HfRu5Al4 in P4/mmm, at 5 GPa; MS-PBEl; computed bandgap: 0.00 eV
tetragonal Ba2MoO5 in I4mm; QSGW; computed bandgap: 6.17 eV
orthorhombic RhV in Cmmm, uniaxially strained by -0.75% along [010]; r2SCAN meta-GGA; computed bandgap: 0.00 eV
triclinic C4H4GaI3N2 in P-1, biaxial ε∥ = +1.6%, (001) plane; HSE12s+SOC; computed bandgap: 3.20 eV
tetragonal CaCuRuSi2 in I-4m2, biaxial ε∥ = -1.5%, (001) plane; WC+SOC; computed bandgap: 0.00 eV
A15 Nb3Al in Pm-3n; HISS; computed bandgap: 0.00 eV; vs lab value: band gap 0 eV (a metal, no gap)
monoclinic BaO6 in C2/c; DFT (PBEsol); computed bandgap: 0.00 eV
cubic BBi2Pd6 in Fm-3m; HSE06 hybrid DFT; computed bandgap: 0.00 eV
orthorhombic O3PbSi in Pmmn; r2SCANh; computed bandgap: 4.53 eV
BaNiO2 in Cmcm, +1.6% biaxial strain in the (100) plane; DFT-LDA; computed bandgap: 0.28 eV
MnSe in P-3m1, +2% biaxial strain in the (0001) plane; TPSSh; computed bandgap: 2.16 eV; vs lab value: unstrained MnSe (NaCl type, Fm-3m): band gap 2.5 eV
monoclinic S8Sn2TaZr in P2/m, biaxial ε∥ = +2.4%, (100) plane; HSE06+D3(BJ); computed bandgap: 0.00 eV
cubic Na3SbSe4, at p = 6 GPa; GW (G₀W₀@PBE); computed bandgap: 1.70 eV
hexagonal CuNaSe in P6_3/mmc; HSE06 hybrid DFT; computed bandgap: 1.15 eV
orthorhombic Ag2PbTe3 in Cmc2_1, lattice fixed to that of Ag2GeTe3; HSE06 hybrid DFT; computed bandgap: 0.00 eV
monoclinic AsGa4NP2 in Cm, uniaxially strained by +1.5% along [001]; HSE12; computed bandgap: 0.60 eV